1. gamma-germanium(IV) nitride in Fd-3m, #227: optB88-vdW shear modulus (Hill average) 153.4 GPa, Young's modulus (Hill average) 364.6 GPa, elastic constant C11 323.3 GPa, elastic constant C12 131.1 GPa, elastic constant C44 209.8 GPa [experiment: shear modulus 188 GPa (laser ultrasonics)]
2. MoW2Se9 in Cmmm, #65: PET-OMAD-S (machine-learned potential) shear modulus (Hill average) 24.56 GPa, Young's modulus (Hill average) 64.94 GPa, Poisson's ratio (Hill average) 0.322, longitudinal speed of sound in a polycrystal 4.253 km/s, transverse speed of sound in a polycrystal 2.179 km/s, elastic Debye temperature 230.3 K
3. AlInO3 in R-3c, #167: SevenNet-l3i5 (machine-learned potential) shear modulus (Hill average) 60.91 GPa, Young's modulus (Hill average) 163.3 GPa, elastic constant C11 290.0 GPa, elastic constant C12 224.1 GPa, elastic constant C13 69.58 GPa, elastic constant C33 270.8 GPa
4. Au2InSb in P4/mmm, #123: PET-OMat-S (machine-learned potential) (remark: doubtful: it relaxed to a cell whose proportions differ from the given one's by over 8%) shear modulus (Hill average) 7.58 GPa, Young's modulus (Hill average) 21.96 GPa, elastic constant C11 80.94 GPa, elastic constant C12 58.69 GPa, elastic constant C13 65.11 GPa, elastic constant C33 97.37 GPa